{"compound": "MnPtSe₂", "space_group": "Pmma", "method": "PBE", "D(E) averaged from about 0.4 eV below to about 0.4 eV above EF [states/eV per atom]": 0.622, "spin polarization around the Fermi energy [%]": -14.85, "largest atomic spin magnetic moment [μ_B]": 3.266}
{"compound": "CoNiPtCu3", "space_group": "P3m1", "system": "2 + 2 superlattice", "method": "WC", "D(E) averaged from about 0.4 eV below to about 0.4 eV above EF [states/eV per atom]": 0.955, "spin polarization around the Fermi energy [%]": -15.63, "largest atomic spin magnetic moment [μ_B]": 1.765}
{"compound": "MAX-phase Ti₂AlN", "method": "r²SCAN", "D(E) averaged from about 0.4 eV below to about 0.4 eV above EF [states/eV per atom]": 0.425}
{"compound": "Ta₂MoWCN", "space_group": "P2/m", "system": "(2+2) SL", "method": "PBEsol", "D(E) averaged from about 0.4 eV below to about 0.4 eV above EF [states/eV per atom]": 0.450}
{"compound": "RuPtNi₂Ge₄", "space_group": "Pm", "method": "PBE", "D(E) averaged from about 0.4 eV below to about 0.4 eV above EF [states/eV per atom]": 0.348}
{"compound": "NbMoCr₂Al₂C₂", "space_group": "P3m1", "system": "(2+2) SL", "method": "PBEsol", "remark": "doubtful: differences from other cells or methods may come from unequal k-meshes, smearings or other settings", "D(E) averaged from about 0.4 eV below to about 0.4 eV above EF [states/eV per atom]": 0.665}
{"compound": "Nb₂CO", "space_group": "R3̄m", "method": "PBE", "D(E) averaged from about 0.4 eV below to about 0.4 eV above EF [states/eV per atom]": 0.339}
{"compound": "Ti", "space_group": "Fm-3m", "method": "LAK", "D(E) averaged from about 0.4 eV below to about 0.4 eV above EF [states/eV per atom]": 1.517, "intraband plasma frequency ωp (isotropic average) [eV]": 5.104, "mean ρ0 × λ over crystal directions [10⁻¹⁶ Ω m²]": 6.950, "experimental value": "Ti (P63/mmc): plasma energy 2.52 eV (Drude fit by eye to infrared optical constants)"}
{"compound": "V4Ga2PN", "space_group": "P-6m2", "system": "2 + 2 superlattice", "method": "PBE", "D(E) averaged from about 0.4 eV below to about 0.4 eV above EF [states/eV per atom]": 0.820}
{"compound": "ZrWSSe₃", "space_group": "P3̄m1", "system": "(2+2) SL", "method": "rVV10", "D(E) averaged from about 0.4 eV below to about 0.4 eV above EF [states/eV per atom]": 0.258}
{"compound": "Pd₂Fe₂CoPtNi₂", "space_group": "Pmmm", "system": "(2+2) SL", "method": "PBEsol", "D(E) averaged from about 0.4 eV below to about 0.4 eV above EF [states/eV per atom]": 0.876, "spin polarization around the Fermi energy [%]": -58.03, "largest atomic spin magnetic moment [μ_B]": 3.134}
{"compound": "TaWCN", "space_group": "Pmm2", "method": "r²SCAN", "D(E) averaged from about 0.4 eV below to about 0.4 eV above EF [states/eV per atom]": 0.097}
{"compound": "Ti₂CoCu", "space_group": "P4/nmm", "method": "PBEsol", "D(E) averaged from about 0.4 eV below to about 0.4 eV above EF [states/eV per atom]": 0.980, "spin polarization around the Fermi energy [%]": -25.40, "largest atomic spin magnetic moment [μ_B]": 1.252}
{"compound": "ZrNbHfCN₂", "space_group": "P4/mmm", "system": "(1+1) SL", "method": "PBE", "D(E) averaged from about 0.4 eV below to about 0.4 eV above EF [states/eV per atom]": 0.336}
{"compound": "MnRuO3", "space_group": "R3c", "method": "PBE", "D(E) averaged from about 0.4 eV below to about 0.4 eV above EF [states/eV per atom]": 0.478, "spin polarization around the Fermi energy [%]": 70.22, "largest atomic spin magnetic moment [μ_B]": 3.005}
{"compound": "ordered Hf₀.₇₅Ti₀.₂₅", "space_group": "P4/mmm", "method": "RPBE", "D(E) averaged from about 0.4 eV below to about 0.4 eV above EF [states/eV per atom]": 1.556}
{"compound": "ZrTaCN", "space_group": "P4/mmm", "method": "PBEsol", "D(E) averaged from about 0.4 eV below to about 0.4 eV above EF [states/eV per atom]": 0.323}
{"compound": "Co₂NiPdGeSi₃", "space_group": "Pm", "system": "(1+1) SL", "method": "LDA", "D(E) averaged from about 0.4 eV below to about 0.4 eV above EF [states/eV per atom]": 0.334}
{"compound": "Ni6FePt", "space_group": "R-3m", "system": "2 + 2 superlattice", "method": "PBE", "D(E) averaged from about 0.4 eV below to about 0.4 eV above EF [states/eV per atom]": 1.208, "spin polarization around the Fermi energy [%]": -54.99, "largest atomic spin magnetic moment [μ_B]": 2.919}
{"compound": "Nb₂MoWS₂Se₆", "space_group": "Pmm2", "system": "(1+1) SL", "method": "r²SCAN", "D(E) averaged from about 0.4 eV below to about 0.4 eV above EF [states/eV per atom]": 0.410}
{"compound": "TiNbRe2", "space_group": "C2/m", "method": "LDA", "D(E) averaged from about 0.4 eV below to about 0.4 eV above EF [states/eV per atom]": 0.638}
{"compound": "ZnCCo3", "space_group": "Pm-3m", "method": "revPBE", "D(E) averaged from about 0.4 eV below to about 0.4 eV above EF [states/eV per atom]": 0.911, "spin polarization around the Fermi energy [%]": -28.53, "largest atomic spin magnetic moment [μ_B]": 0.406}
{"compound": "LiB", "space_group": "P6₃/mmc", "method": "PBE", "D(E) averaged from about 0.4 eV below to about 0.4 eV above EF [states/eV per atom]": 0.131}
{"compound": "ZrN", "space_group": "P6₃/mmc", "method": "LDA", "D(E) averaged from about 0.4 eV below to about 0.4 eV above EF [states/eV per atom]": 0.300}
{"compound": "Hf2Zr2CN3", "space_group": "C2/m", "system": "2 + 2 superlattice", "method": "PBE", "D(E) averaged from about 0.4 eV below to about 0.4 eV above EF [states/eV per atom]": 0.280}
{"compound": "YNiIr", "space_group": "Pma2", "system": "(2+2) SL", "method": "PBEsol", "D(E) averaged from about 0.4 eV below to about 0.4 eV above EF [states/eV per atom]": 0.768}
{"compound": "CaLaPbSn₅", "space_group": "Pmm2", "system": "(1+1) SL", "method": "r²SCAN", "D(E) averaged from about 0.4 eV below to about 0.4 eV above EF [states/eV per atom]": 0.428}
{"compound": "Y2Ag2MgSn", "space_group": "P3m1", "system": "1 + 1 superlattice", "method": "LDA", "D(E) averaged from about 0.4 eV below to about 0.4 eV above EF [states/eV per atom]": 0.698}
{"compound": "ordered PdSi₀.₅Ge₀.₅", "space_group": "P2₁/c", "system": "(2+2) SL", "method": "r²SCAN", "D(E) averaged from about 0.4 eV below to about 0.4 eV above EF [states/eV per atom]": 0.296}
{"compound": "ThGeTe", "space_group": "I4/mmm", "method": "r²SCAN", "D(E) averaged from about 0.4 eV below to about 0.4 eV above EF [states/eV per atom]": 0.230}
{"compound": "NbSTe", "space_group": "R3m", "method": "rev-vdW-DF2", "D(E) averaged from about 0.4 eV below to about 0.4 eV above EF [states/eV per atom]": 0.757}
{"compound": "ordered Ta₀.₅Nb₀.₅N", "space_group": "P321", "method": "r²SCAN+rVV10", "D(E) averaged from about 0.4 eV below to about 0.4 eV above EF [states/eV per atom]": 0.102}